Calculated properties

## CuGaCl$_{4}$ (space group Cmmm), at 6 GPa
rev-vdW-DF2 results
calculated energy gap: 0.20 eV

## LiBaAs (space group P-6m2), -2.4% biaxial strain in the (0001) plane
PBE results
strain-induced change in total energy: 9.511 meV per atom
mean in-plane normal stress in the tension-positive convention: -2.336 GPa

## SnSi$_{2}$O$_{6}$ (space group C2), at 16 GPa
rigid-ion Morse (force field) results
V/N: 10.4 Å3/atom

## Sr$_{2}$HfFeO$_{6}$ (space group Fm-3m), +1.6% biaxial strain in the (001) plane
PBEsol results
magnetic moment per atom: 0.20 μB/atom

## Cs$_{2}$AuMnCl$_{6}$ (space group P-3m1)
RPBE results
N(E) within ~0.2 eV of E$_{F}$: 0.508 states/eV per atom
spin polarisation near the Fermi level: 90.00 %
maximum spin magnetic moment on a single atom: 4.166 μB

## face-centered cubic Ag, -1% uniaxial strain along [001]
PBEsol results
V/N: 16.6 Å3/atom
experiment: unstrained Ag (Fm-3m): volume 16.87 Å³/atom (diffraction)

## PbTi2SnSe6 (space group P4/mmm)
PBE results
remark: doubtful
N(E) within ~0.2 eV of E$_{F}$: 0.436 states/eV per atom

## LuNbO$_{4}$ (space group P-4m2), at 4 GPa
WC results
calculated energy gap: 1.37 eV

## V$_{2}$S$_{5}$ (space group Cmmm)
LDA results
V/N: 20.7 Å3/atom

## InScN$_{2}$ (space group R3m)
PBEsol results
bulk modulus: 142 GPa

## B$_{2}$NP (space group P-4m2)
WC results
ΔE$_{f}$: -0.37 eV atom⁻¹

## HgMgO2 (space group R3m)
PBEsol results
V/N: 14.4 Å3/atom

## WPt2Te6 (space group C2/m)
SevenNet-l3i5 (machine-learned potential) results
Hill-averaged shear modulus G$_{H}$: 9.00 GPa
E$_{VRH}$: 23.23 GPa
isotropic Poisson ratio (VRH): 0.290
longitudinal wave speed c$_{L}$ in a polycrystal: 1.828 km/s
polycrystalline transverse sound velocity: 0.994 km/s
Debye temperature from elastic constants: 109.9 K

## TaInO2 (space group P-6m2)
r2SCAN+rVV10 results
remark: doubtful
Fermi velocity averaged over the Fermi surface: 4.302 10⁵ m/s

## SrCaRu$_{2}$O$_{6}$ (space group I-42m), -3% uniaxial strain along [110]
PET-OMat-S (machine-learned potential) results
strain-induced change in total energy: 8.733 meV per atom
longitudinal stress in uniaxial tension (+) or compression (−): -7.676 GPa

## HfZrN2Br2, sheet
HSE06 results
calculated energy gap: 2.81 eV